DFT results

PBEsol run on Ge2Bi2Te5 (Cm, monoclinic) finished: formation energy = -0.10 eV per atom; vs experiment: Ge2Bi2Te5 (P-3m1): formation enthalpy = -210 kJ/mol (powder, 298 K, EMF of concentration cells)
r2SCAN+SOC run on YGaGe (P63/mmc, hexagonal) finished: formation energy = -0.69 eV per atom